Simulation summary

1. Ba4PtO6 (R-3c), substitutional In impurity at the Pt site, substitution level 1/4: r²SCAN calculated widest DOS gap near the Fermi level E_F 2.365 eV, calculated energy of the lowest unoccupied state relative to the highest occupied state 0.000 eV
2. SrBi2O4 (C2/m): DD-r2SCANH calculated widest DOS gap near the Fermi level E_F 4.539 eV, calculated energy of the lowest unoccupied state relative to the highest occupied state 4.539 eV
3. Ga3Al2BAs6 (P1), substitutional Ge impurity at the Al site (site 1 of 2), substitution level 1/4: HSE calculated widest DOS gap near the Fermi level E_F 0.586 eV, calculated energy of the lowest unoccupied state relative to the highest occupied state 0.000 eV
4. MgPb7Se8 (P-1): HSE calculated widest DOS gap near the Fermi level E_F 0.986 eV, calculated energy of the lowest unoccupied state relative to the highest occupied state 0.986 eV
5. Cd5ZnS4Se2 (P1), substitutional Cl impurity at the S site (site 1 of 4), substitution level 1/8: HSE calculated widest DOS gap near the Fermi level E_F 1.732 eV, calculated energy of the lowest unoccupied state relative to the highest occupied state 0.000 eV
6. LaAuS2 (C2/m): r²SCAN calculated widest DOS gap near the Fermi level E_F 1.877 eV, calculated energy of the lowest unoccupied state relative to the highest occupied state 1.877 eV
7. MgSn3O4, neutral Mg vacancy in a sheet, 32-atom simulation cell: HSE calculated widest DOS gap near the Fermi level E_F 1.733 eV, calculated energy of the lowest unoccupied state relative to the highest occupied state 1.441 eV, total spin moment m_s of the cell 2 Bohr magnetons, highest spin moment of any atom 0.115 Bohr magnetons
8. RbNaPtF6 (P312), neutral H interstitial, 27-atom cell: rev-vdW-DF2 (remark: doubtful) calculated widest DOS gap near the Fermi level E_F 1.133 eV
9. In5GaP6 (Cm), neutral In vacancy (site 3 of 5), 36-atom cell: r2SCAN+D3(BJ) calculated widest DOS gap near the Fermi level E_F 1.108 eV, calculated energy of the lowest unoccupied state relative to the highest occupied state 0.000 eV
10. defect chalcopyrite cadmium aluminum sulfide, neutral Al vacancy (site 1 of 2), 35-atom simulation cell: LDA calculated widest DOS gap near the Fermi level E_F 1.292 eV, calculated energy of the lowest unoccupied state relative to the highest occupied state 0.000 eV; vs experimental value: undoped CdAl2S4 (tetragonal, I-4): band gap 4.2 eV (approximate)
11. Ga6Al2P7Sb (P1): MS-B86bl calculated widest DOS gap near the Fermi level E_F 1.079 eV, calculated energy of the lowest unoccupied state relative to the highest occupied state 1.079 eV
12. GaAl2P3 (Pm): AK13 calculated widest DOS gap near the Fermi level E_F 2.856 eV, calculated energy of the lowest unoccupied state relative to the highest occupied state 2.856 eV
13. Cu2GaAlTe4 (I-42m), substitutional Li impurity at the Cu site, substitution level 1/8: HISS calculated widest DOS gap near the Fermi level E_F 1.496 eV, calculated energy of the lowest unoccupied state relative to the highest occupied state 1.496 eV; vs experimental value: Cu2GaAlTe4 (alloy, I-42d): band gap 1.65 eV (film, optical absorption)
14. KAgRuCl6 (P312), neutral interstitial He atom, 27-atom simulation cell: HSE (remark: doubtful: the cells may be in different spin or electronic states, so their differences needn't come from the stated change) calculated widest DOS gap near the Fermi level E_F 1.232 eV
15. spinel zinc gallium oxide, substitutional Co impurity at the Ga site, substitution level 1/8: HSE calculated widest DOS gap near the Fermi level E_F 4.381 eV, calculated energy of the lowest unoccupied state relative to the highest occupied state 4.381 eV
16. ZnTiN2 (zinc titanium nitride) (I-42d), substitutional C impurity at the N site, substitution level 1/16: GGA-PBEsol (remark: doubtful) calculated widest DOS gap near the Fermi level E_F 1.155 eV